Simulation summary

[r2SCAN+rVV10] monoclinic hafnia: compression modulus = 193 GPa; vs experiment: bulk modulus = 195 GPa (X-ray diffraction under pressure)
[r2SCAN] tetragonal CrSi2 (chromium disilicide) (I4/mmm, no. 139): compression modulus = 215 GPa; vs experiment: CrSi2 (P6222): bulk modulus = 172 GPa (single crystal)
[r2SCAN+rVV10] tetragonal Ba4Bi2Te (I-42d, no. 122): compression modulus = 29 GPa
[r2SCAN] Tl2NbV5O16 (P21/m): compression modulus = 17 GPa